DFT results

With PBEsol+DMFT, we obtain for Ni1 Ru2 W1 (#123) a largest paramagnetic-state d-shell local moment at long times of 0.088 Bohr magnetons, a largest instantaneous d-shell magnetic moment of 1.527 Bohr magnetons and a quasiparticle mass renormalisation of 1.214.
With PBEsol, we obtain for Pt3 Si3 Ti2 Zr1 (#156) (-2% biaxial strain in the (0001) plane) a wavenumber of the lowest-lying optical phonon at the Brillouin zone centre (negative if imaginary) of 77.26 cm⁻¹, an orientationally averaged electronic relative permittivity εr,∞ of 17.57 and a polarization-averaged long-wavelength refractive index of 4.192.
Calculations on Ta1 Ti2 W3 (#123) with r2SCAN yield a ρ_calc of 14.14 g/cm3, an average nearest-neighbour interatomic distance of 2.757 Å, a unit cell dimension a of 3.197 Å, a c-axis length of 9.517 Å and a mean distance d_avg of the 8 nearest atoms from the Ti site of 2.754 Å.
Calculations on Cd1 Hg1 Mg2 S3 Se1 (#6) with r2SCAN yield a hole effective mass (harmonic mean over directions) of 0.486 m_0.
Calculations on LiScRhAs (F-43m) with HSE06 yield a volume of 14.5 Å³ per atom.
Calculations on Re3 Si4 (#139) with r2SCAN-L yield a volume of 13.1 Å³ per atom.
With PBEsol, we obtain for 27R-SiC (+0.8% biaxial strain in the (0001) plane) a strain energy Es of 2.424 meV/atom and a direction-averaged in-plane stress σip (positive for tension) of 4.626 GPa.
With PET-OMat-S (machine-learned potential), we obtain for Cs2 In1 Sc1 Te4 (#5) (remark: without LO-TO splitting) a top zone-centre optical mode of 250 cm⁻¹.
Calculations on Be1 Mg3 S3 Se1 (#160) with LDA yield a hole effective mass (harmonic mean over directions) of 0.579 m_0.
Calculations on Ge5Si2C (Cmm2) with GFN1-xTB (tight binding) yield a volume of 20.4 Å³ per atom.
With HSE06, we obtain for C4 Hf1 Ti3 (#65) (on the lattice of NbTi3C4) a near-Fermi-level density of states (DOS, window half-width ≈ 0.2 eV) of 0.096 states/eV per atom.
Calculations on C1 Si2 (#119) with r2SCAN yield a volume of 13.0 Å³ per atom.
Measurements on LiPtAl2 (Fm-3m) find a volume of 13.44 Å³/atom (diffraction). With PET-OMat-S (machine-learned potential), we obtain for LiPtAl2 (Fm-3m) a volume of 14.1 Å³ per atom.
With TASK, we obtain for Br2 Cl1 Rb3 (#63) a hole effective mass (harmonic mean over directions) of 2.408 m_0.
With optB88-vdW, we obtain for Al6 Sc1 Zr2 (#191) (on the lattice of ScZr2Ga6) a near-Fermi-level density of states (DOS, window half-width ≈ 0.2 eV) of 0.407 states/eV per atom.
With HSE06, we obtain for Ga1 Si1 Ti1 (#63) (at 6 GPa) (remark: without LO-TO splitting) a top zone-centre optical mode of 425 cm⁻¹.
Calculations on WZ InAs (+1.6% uniaxial strain along [0001], other dimensions held) with rev-vdW-DF2 yield a wavenumber of the lowest-lying optical phonon at the Brillouin zone centre (negative if imaginary) of 47.77 cm⁻¹.
With PET-OMat-S (machine-learned potential), we obtain for Sr2CdIn3 (Cm) (remark: without LO-TO splitting) a top zone-centre optical mode of 135 cm⁻¹.
Calculations on C1 Ge3 (#186) with r2SCAN yield a heat of formation of 0.57 eV/atom.
With PBEsol, we obtain for Pb2 S1 Se1 Sn2 Te2 (#6) a heat of formation of -0.40 eV/atom.
With PBEsol, we obtain for Ba1 Mg1 O6 Se2 (#148) a hole effective mass (harmonic mean over directions) of 2.907 m_0, a Voigt–Reuss–Hill shear modulus of 26.25 GPa, a VRH-averaged elastic modulus E of 68.90 GPa, an elastic stiffness c11 of 143.4 GPa and an elastic stiffness c12 of 55.29 GPa.
Calculations on La1 O8 Sc1 V2 (#119) with PBEsol yield an average electron effective mass of 1.15 m_0.
With rev-vdW-DF2, we obtain for Al2 As1 In4 N5 (#156) (remark: doubtful: it includes the strain energy of another functional's geometry) a heat of formation of -0.28 eV/atom.
Calculations on Al2 Co6 Y1 Zr3 (#160) with r2SCAN+rVV10 yield a heat of formation of -0.26 eV/atom.
Calculations on PbMgSnS3 (Imm2) with MACE-MPA-0 (machine-learned potential) yield a volume of 23.6 Å³ per atom.
Calculations on Hg1 P2 (#12) with PBEsol (remark: doubtful) yield a volume of 20.6 Å³ per atom.
Calculations on Hf1 Si1 Ta1 (#69) with r2SCAN+SOC yield a heat of formation of -0.70 eV/atom.
Calculations on Au6 Nb1 S8 Ta1 (#115) with r2SCAN+D3(BJ) (remark: doubtful) yield an orientationally averaged electronic relative permittivity εr,∞ of 6.866 and a polarization-averaged long-wavelength refractive index of 2.620.
Calculations on Ga2AlNP2 (I-4m2) with PBEsol yield an average electron effective mass of 0.15 m_0.
With HSE06, we obtain for PdPtSb (F-43m) a volume of 19.6 Å³ per atom.
Calculations on Hf1 O3 Sn1 (#160) with PBEsol (remark: without LO-TO splitting) yield a top zone-centre optical mode of 591 cm⁻¹.
Calculations on HfNbCGa (P63mc) with PBEsol (remark: without LO-TO splitting) yield a top zone-centre optical mode of 635 cm⁻¹.